Computed values

- InPd4BiSb2 [P1]: PET-OMat-S (machine-learned potential) bulk modulus 92 GPa
- Hf2Fe2Ir2InGa [#115]: PET-OMat-S (machine-learned potential) elastic constant C44 92.14 GPa, Poisson's ratio (Hill average) 0.300, longitudinal speed of sound in a polycrystal 4.549 km/s, transverse speed of sound in a polycrystal 2.433 km/s, elastic Debye temperature 324.0 K
- C5FeS5 [#15]: rVV10 (remark: without LO-TO splitting) top optical phonon 1370 cm⁻¹
- Ti3Ni3Ge2Si [#44]: r2SCAN meta-GGA hole mass (harmonic mean over directions) 0.844 m_e
- In3AsSb2 [#164], uniaxially strained by -1.6% along [0001]: BLYP density of states within about 0.4 eV of the Fermi level 0.552 states/eV per atom
- BaCuSeF [P4/nmm], on the lattice of BaCuTeF: PBE0 computed smallest direct gap 3.056 eV [experiment: unstrained BaCuSeF (P4/nmm): band gap = 3.0 eV (optical measurement)]
- TaW3Se8 [#187], uniaxially strained by +1% along [11-20]: r2SCAN+D3(BJ) density of states within about 0.4 eV of the Fermi level 0.198 states/eV per atom, energy relative to the unstrained cell 1.084 meV/atom, uniaxial stress, positive in tension 1.729 GPa
- delafossite copper aluminum oxide [#166], uniaxially strained by -1% along [0001]: HSE06 hybrid DFT computed smallest direct gap 4.024 eV, energy relative to the unstrained cell 1.954 meV/atom, uniaxial stress, positive in tension -5.631 GPa
- SiO2 (silica) [#182], -3% axial strain along [1-100] at fixed cross-section: HSE06 hybrid DFT mean electron mass 0.57 electron masses [experiment: SiO2 (amorphous): electron mass = 0.5 m_e (film, tunnelling effective mass, thermally grown thin oxide, Fowler-Nordheim tunnelling)]
- In3AlGa2As3Sb3 [#157]: PET-MAD-S 1.6 (machine-learned potential) elastic constant C44 22.28 GPa, Poisson's ratio (Hill average) 0.277, Vickers hardness (empirical estimate) 4.134 GPa, longitudinal speed of sound in a polycrystal 4.093 km/s, transverse speed of sound in a polycrystal 2.273 km/s, elastic Debye temperature 246.1 K
- monoclinic AlNbO4 [C2/m], +4.5% shear strain between [100] and [010]: DD-RSH-CAM computed smallest direct gap 7.064 eV
- PuAl3 [#221], +1.5% equibiaxial strain in (001): vdW-DF-cx+SOC net moment 0.0 μB per atom